{"formula": "ordered In₀.₅Ga₀.₅S", "sg": "P3̄m1, no. 164", "xc": "LDA", "remark": "doubtful: it includes the strain energy of another functional's geometry", "formation enthalpy [eV per atom]": -0.63}
{"formula": "NbBSn2", "sg": "R3m", "xc": "GGA-PBEsol", "D(E) averaged from about 0.2 eV below to about 0.2 eV above EF [states/eV per atom]": 0.483, "average vF [10⁵ m/s]": 4.904}
{"formula": "TiCl₄", "sg": "P2/c, no. 13", "case": "in the unit cell of HfCl₄", "xc": "GLLB-SC", "remark": "doubtful", "mh* (harmonic average over directions) [m_0]": 2.314}
{"formula": "PbGe", "sg": "I4̄m2, no. 119", "xc": "GGA-PBEsol", "formation enthalpy [eV per atom]": 0.25}
{"formula": "Hf₃Si₃N₈", "sg": "P6̄, no. 174", "xc": "GGA-PBE", "D_calc [g/cm^3]": 6.343, "average nearest-neighbour interatomic distance [Å]": 1.836, "lattice parameter along the a axis [Å]": 8.360, "c [Å]": 3.165, "mean distance d_avg of the 4 nearest atoms from the Hf site [Å]": 2.028}
{"formula": "VMnO₄", "sg": "Cmmm, no. 65", "case": "biaxially strained by -1% in the (001) plane", "xc": "PET-OMat-S (machine-learned potential)", "atomic volume [Å^3/atom]": 9.9}
{"formula": "Co₇Fe₃", "sg": "Amm2, no. 38", "xc": "GGA-PBEsol", "formation enthalpy [eV per atom]": 0.07}
{"formula": "VScAs₂Br₂", "sg": "Pm, no. 6", "case": "+1.5% [010] uniaxial strain, lateral dimensions fixed", "xc": "LDA", "calculated direct band gap [eV]": 0.662}
{"formula": "ZnCd₂MgS₄", "sg": "P3m1, no. 156", "xc": "GGA-PBEsol", "formation enthalpy [eV per atom]": -0.86}
{"formula": "Ni₂Zr₂Ge₃Si", "sg": "Pm, no. 6", "case": "+3.6% shear deformation between [100] and [010]", "xc": "LDA", "D(E) averaged from about 0.2 eV below to about 0.2 eV above EF [states/eV per atom]": 0.317, "total energy per atom referenced to zero strain [meV per atom]": 2.791, "shearing stress (τ) [GPa]": 1.665}
{"formula": "In4Ga4SSe7", "sg": "P3m1", "case": "+1.5% biaxial strain in the (0001) plane", "xc": "revPBE+D3(BJ)", "conduction-band effective mass [m_0]": 0.11}
{"formula": "TiAl₂SrO₆", "sg": "P3̄m1, no. 164", "xc": "GGA-PBE", "remark": "doubtful", "mh* (harmonic average over directions) [m_0]": 1.227}
{"formula": "Co₇Sc₄Ge₆", "sg": "Im3̄m, no. 229", "xc": "GGA-PBE", "largest on-site spin moment [μ_B]": 0.000}
{"formula": "VGe₃", "sg": "Pm3̄n, no. 223", "case": "uniaxial strain ε = +0.8% along [111]", "xc": "GGA-PBEsol", "lattice parameter along the a axis [Å]": 5.013, "D_calc [g/cm^3]": 7.089, "average nearest-neighbour interatomic distance [Å]": 2.577, "shortest Ge nearest-neighbour distance [Å]": 2.506, "longest Ge–neighbour distance in the first coordination sphere [Å]": 3.088, "average transverse strain [%]": -0.402}
{"formula": "TiSO₅", "sg": "Pnma, no. 62", "xc": "GGA-PBE", "atomic volume [Å^3/atom]": 14.2, "expt.": "volume 12.95 Å³/atom (298 K, diffraction)"}
{"formula": "GeO₂", "sg": "C2/c, no. 15", "xc": "GGA-PBEsol", "shortest O nearest-neighbour distance [Å]": 1.722, "longest O–neighbour distance in the first coordination sphere [Å]": 1.758}
{"formula": "ordered W₀.₂₅Mo₀.₇₅S₂", "sg": "P6̄m2, no. 187", "xc": "PET-OMat-S+D3(BJ) (machine-learned potential)", "atomic volume [Å^3/atom]": 17.5}
{"formula": "HfRu₂PbO₆", "sg": "P4/mmm, no. 123", "xc": "GGA-PBEsol", "D_calc [g/cm^3]": 9.852, "average nearest-neighbour interatomic distance [Å]": 2.087, "lattice parameter along the a axis [Å]": 3.809, "c [Å]": 7.943, "mean distance d_avg of the 12 nearest atoms from the Hf site [Å]": 2.493}
{"formula": "ordered Ge₀.₁₂₅Si₀.₈₇₅", "sg": "Amm2, no. 38", "case": "biaxially strained by +1% in the (100) plane", "xc": "PBE0", "calculated band-gap energy [eV]": 1.73}
{"formula": "H₂PbCo₂As₂O₁₀", "sg": "C2/m, no. 12", "xc": "PET-OMat-S (machine-learned potential)", "B0 [GPa]": 75}
{"formula": "Pb2Ti2P3Cl3", "sg": "P-6m2", "xc": "r2SCAN+SOC", "formation enthalpy [eV per atom]": -0.70}
{"formula": "Sr₂SbNbO₆", "sg": "P4/mmm, no. 123", "xc": "GGA-PBE", "D_calc [g/cm^3]": 5.491, "average nearest-neighbour interatomic distance [Å]": 2.221, "lattice parameter along the a axis [Å]": 4.186, "c [Å]": 8.386, "mean distance d_avg of the 6 nearest atoms from the Sb site [Å]": 2.144}
{"formula": "MoTe₂", "case": "sheet", "xc": "LDA", "ionization potential (IP) [eV]": 5.09}
{"formula": "ordered Sn₀.₁₂₅Si₀.₈₇₅C", "sg": "R3m, no. 160", "case": "biaxially strained by +1% in the (0001) plane", "xc": "GGA-PBE", "lattice parameter along the a axis [Å]": 3.188, "c [Å]": 62.09, "D_calc [g/cm^3]": 3.751, "average nearest-neighbour interatomic distance [Å]": 1.906, "shortest Si nearest-neighbour distance [Å]": 1.858, "longest Si–neighbour distance in the first coordination sphere [Å]": 1.943}
{"formula": "NaCd2", "sg": "Fd-3m", "xc": "SevenNet-l3i5 (machine-learned potential)", "remark": "without LO-TO splitting", "highest Γ-point phonon frequency [cm^-1]": 169}
{"formula": "BaCaTi2O6", "sg": "Imm2", "xc": "RPBE", "remark": "doubtful: it includes the strain energy of another functional's geometry", "formation enthalpy [eV per atom]": -2.88}
{"formula": "AlInPAs", "sg": "Pmm2, no. 25", "case": "uniaxial strain ε = +0.5% along [001]", "xc": "PET-OMAD-S (machine-learned potential)", "total energy per atom referenced to zero strain [meV per atom]": 0.102, "uniaxial tensile stress (negative in compression) [GPa]": 0.280}
{"formula": "AgCs₂AsCl₆", "sg": "P4/mmm, no. 123", "xc": "PET-MAD-S 1.6 (machine-learned potential)", "elastic stiffness coefficient c44 [GPa]": 10.85, "ν (Hill average)": 0.284, "longitudinal wave velocity of the polycrystalline aggregate [km/s]": 3.451, "transverse wave speed cT in a polycrystalline solid [km/s]": 1.896, "Debye temperature from elastic wave velocities [K]": 205.6}
{"formula": "MoWTaN₃", "sg": "R3, no. 146", "case": "under biaxial strain of +4.5% in the (0001) plane, other dimensions fixed", "xc": "r²SCAN", "average nearest-neighbour interatomic distance [Å]": 2.243, "shortest W nearest-neighbour distance [Å]": 2.237, "longest W–neighbour distance in the first coordination sphere [Å]": 2.275}
{"formula": "ordered Hf₀.₇₅Zr₀.₂₅O₂", "sg": "Amm2, no. 38", "xc": "r²SCAN", "atomic volume [Å^3/atom]": 11.1}
{"formula": "Zn₂Sn₂Se₃Te", "sg": "P4/mmm, no. 123", "xc": "GGA-PBEsol", "atomic volume [Å^3/atom]": 23.5}
{"formula": "Cu₅Ni₅Y₂", "sg": "Pmmm, no. 47", "xc": "GGA-PBE", "largest on-site spin moment [μ_B]": 0.000}